Calculated properties

PdAuAgBi (space group R-3m), at 5 GPa by PBE => volumetric change -4.403 %
Os6Al2C (space group P4/mmm) by PBE => density of states within about 0.2 eV of the Fermi energy 1.007 states/eV per atom
Ca2TiSnO6 (space group P4/mmm), at 12 GPa by GLLB-SC (remark: doubtful) => CBM effective mass 0.79 m_e
MoRu (space group P-6m2), -3.6% biaxial strain in the (0001) plane by PBEsol => cell length a 2.641 Å, lattice parameter c 4.498 Å, D_calc 12.04 g cm⁻³, average nearest-neighbor distance ⟨dNN⟩ 2.641 Å, minimum distance from Mo to its nearest neighbors 2.641 Å, largest Mo–ligand distance in the first coordination shell 2.717 Å
BaYMn2O5 (space group P4/mmm), spins alternating (001) planes by PBEsol => calculated energy band gap 0.00 eV
Mg3Hf2O7 (space group Cmc2_1), +3% biaxial strain in the (001) plane by PBEsol => CBM effective mass 0.39 m_e
zinc blende cadmium monosulfide (space group F-43m) by GW (G₀W₀@PBEsol) => calculated energy band gap 1.82 eV; vs experiment: band gap = 2.42 eV (sphalerite, 298 K)
K2AgAlCl6 (space group Fm-3m), +0.8% biaxial strain in the (001) plane by PBE (remark: doubtful) => harmonic average of the effective mass of holes over crystal directions 1.019 m_e
ScAg2 (space group I4/mmm) by PBEsol => V/N 18.0 Å³/atom
hafnium zirconate (HfZrO4) (space group P2_1/c) by PBE (remark: doubtful: it includes the strain energy of another functional's geometry) => ΔEf -3.49 eV/atom
ZrNbC2 (space group R-3m), on the lattice of VNbC2 by PBE => average nearest-neighbor distance ⟨dNN⟩ 2.151 Å, average of the 6 shortest interatomic distances from the Zr site 2.197 Å
Sr4MoFe3O12 (space group P4/mmm), -3% uniaxial strain along [100] by PET-OMat-S (machine-learned potential) => V/N 12.3 Å³/atom
Ge2Sb2Te5 (space group Cm) by rSCAN (remark: doubtful: it includes the strain energy of another functional's geometry) => ΔEf -0.04 eV/atom; vs experiment: Ge2Sb2Te5 (layered tetradymite-like, P-3m1): formation enthalpy = -96.16 kJ/mol (298 K, silver-saturated, extrapolated from 455-505 K, EMF of galvanic cells)
CaCu2ZrS4 (space group Pc), +2.4% biaxial strain in the (100) plane by PBEsol => largest Zr–ligand distance in the first coordination shell 2.958 Å, lattice strain Δd/d0 of the (100) planes -2.287 %
Li2TaNbO6 (space group R3), +1.6% uniaxial strain along [1-100] by PBEsol => strain averaged over the two transverse directions -0.329 %
AuAlS2 (space group P-3m1) by r2SCAN (remark: doubtful) => harmonic average of the effective mass of holes over crystal directions 0.630 m_e
Cs2Sn2Br3I3 (space group Pmmm) by PBE => largest Cs–ligand distance in the first coordination shell 4.509 Å
open-framework elemental silicon (Si24) (space group Cmcm) by SCC-DFTB (tight binding) => polycrystalline longitudinal sound velocity 8.444 km/s, polycrystalline transverse sound velocity 4.835 km/s, Debye temperature from elastic constants 570.8 K; vs experiment: Si (Fd-3m): longitudinal speed of sound = 8.95 km/s (298 K, isotropic average from elastic moduli); Si (cubic, Fd-3m): transverse speed of sound = 5.3 km/s; Si (diamond, Fd-3m): Debye temperature = 658 K (below 4 K)
hexagonal La2O3 (space group P-3m1), +4.5% shear strain between [1-100] and [11-20] by PBEsol => average nearest-neighbor distance ⟨dNN⟩ 2.405 Å, minimum distance from O to its nearest neighbors 2.347 Å, largest O–ligand distance in the first coordination shell 2.760 Å
Y4MgZnS8 (space group F-43m), -0.75% uniaxial strain along [111] by PBEsol => V/N 23.4 Å³/atom
niobium monohydride (NbH) (space group I4/mmm), +1.5% biaxial strain in the (001) plane by PBEsol (remark: without LO-TO splitting) => top zone-centre optical mode 1800 cm⁻¹
Zr2SnPtS8 (space group C2/c) by PBE => Hill shear modulus 20.55 GPa, VRH Young's modulus 51.36 GPa, ω_max(Γ) of the simulation cell 322.1 cm⁻¹, E − E(C2/m order, 67% unlike pairs) -6.652 meV/atom
palladium (Pd) (space group I4/mmm) by EAM (force field) (remark: doubtful: it relaxed to a cell whose proportions differ from the given one's by over 8%) => B0 196 GPa; vs experiment: Pd (Fm-3m): bulk modulus = 190 GPa (298 K)
GaInO3 (space group R-3) by HSE06@PBE => calculated lowest direct band-gap energy E_dir 3.472 eV; vs experiment: GaInO3 (β-Ga2O3 type, C2/m): band gap = 3.3 eV (approximate)
Ga3AlN2As2 (space group Cmm2) by PBEsol => ΔEf -0.26 eV/atom
MoOF2 (space group P4/mmm), at 3 GPa by revPBE => density of states within about 0.2 eV of the Fermi energy 0.697 states/eV per atom, mean magnitude of the group velocity on the Fermi surface 4.056 10⁵ m/s
CuGe3Te4 (space group Cmmm), at 2 GPa by PBE => cell length a 8.165 Å, lattice constant b 11.60 Å, lattice parameter c 4.104 Å, D_calc 6.764 g cm⁻³, average nearest-neighbor distance ⟨dNN⟩ 2.858 Å, minimum distance from Cu to its nearest neighbors 2.816 Å
GeSi4 (space group C2/m) by GFN1-xTB (tight binding) => B0 83 GPa
Ba2ZrTiO6 (space group P4mm) by HSE03 => calculated lowest direct band-gap energy E_dir 3.838 eV
InAlSb2 (space group P-4m2) by PBE => harmonic average of the effective mass of holes over crystal directions 0.061 m_e
KBe2BO3F2 (space group R32), started as R32 by PBE0@PBE => calculated energy band gap 8.83 eV; vs experiment: optical gap = 8.43 eV (UV absorption edge)
InAlO3 (space group Cm), +1.6% biaxial strain in the (010) plane by HSE06@PBE => calculated lowest direct band-gap energy E_dir 3.550 eV